First-principles data

- La2SnO5 in Pbam: hybrid DFT (HSE06) calculated band gap 3.85 eV
- (0 1 0) ScAlO3 surface in P2_1/m, 8.1 Å thick film: DFT (r2SCAN) calculated band gap 4.12 eV
- ordered Ba1.5Sr0.5SnTe3 in P1: hybrid DFT (HSE06) calculated band gap 2.16 eV
- Co3Ni in P6_3/mmc: hybrid DFT (HSE06) calculated band gap 0.00 eV
- (10-10) Sc3Pt2Ag3 surface in P-62m, 18.8 Å thick film: rev-vdW-DF2 calculated band gap 0.00 eV
- CaAu5Ge2 in Immm: HSEsol calculated band gap 0.00 eV
- (1 0 0) TaFePt2 surface in I4/mmm, 3.8 Å thick film: DFT (PBEsol) calculated band gap 0.00 eV
- Ta3NbAs4Se4 in C2: hybrid DFT (HSE06) calculated band gap 0.00 eV
- LaPtBN in P4/nmm: r2SCAN+SOC calculated band gap 0.00 eV [measured: band gap 0 eV (a metal, no gap)]
- (10-11) SrLa2 surface in P-3m1, 9.3 Å thick film: hybrid DFT (HSE06) calculated band gap 0.00 eV
- Ba3Au4Cu2 in C2/m, (010) surface, 4.6 Å film: DFT (PBEsol) calculated band gap 0.00 eV
- Ba2SrS3, slab cut parallel to the (100) plane, ≈11-Å-thick layer, film plane {110} in the underlying cubic frame, outermost Ba exchanged for Ca: HISS calculated band gap 2.95 eV
- Ta4Cr, slab cut parallel to the (100) plane, ≈7-Å-thick layer, film plane {210} in the underlying cubic frame, outermost Ta exchanged for Nb: DFT (PBEsol) calculated band gap 0.00 eV
- (10-11) AsTe2 surface in P-3m1, 15.0 Å thick film: DFT (PBEsol) calculated band gap 0.00 eV
- (1 0 0) ThPt2B2C surface in I4/mmm, 3.8 Å thick film: hybrid DFT (HSE06) calculated band gap 0.00 eV [measured: bulk ThPt2B2C (I4/mmm): band gap 0 eV (a metal, no gap)]
- Zr3FeN in Cmcm: hybrid DFT (HSE06) calculated band gap 0.00 eV
- (1 0 0) ordered In0.2Al0.8N surface in I-4, 14.2 Å thick film: r2SCAN+SOC calculated band gap 1.23 eV [measured: In0.2Al0.8N (alloy, P63mc): band gap 4.24 eV (film, along c, 300 K, spectroscopic ellipsometry)]
- Mn6Co5Pt in Immm, (001) surface, 6.1 Å film: HISS calculated band gap 0.00 eV
- B5P2AsBiSb in P1: DFT (PBEsol) calculated band gap 0.74 eV
- Ag2HgBr4 in I-42m: hybrid DFT (HSE06) calculated band gap 2.53 eV
- (0 0 1) Rh2Pt5 surface in C2/m, 18.2 Å thick film: OFR2 calculated band gap 0.00 eV
- Ga3Al2PAs4 in Cm, (010) surface, 8.0 Å film: DFT (r2SCAN) calculated band gap 1.44 eV
- (11-20) Ti4ZnGeC2 surface in P-6m2, 6.1 Å thick film: hybrid DFT (HSE06) calculated band gap 0.00 eV
- (1 1 0) RuRhZnSn surface in F-43m, 8.7 Å thick film: SOGGA calculated band gap 0.00 eV